{"formula": "TiIr", "sg": "P4/mmm", "case": "-2.4% uniaxial strain along [001]", "experimental value": "unstrained TiIr (P4/mmm): volume = 14.74 Å³/atom (diffraction)", "xc": "HSE12s+SOC", "mean atomic volume [Å³/atom]": 15}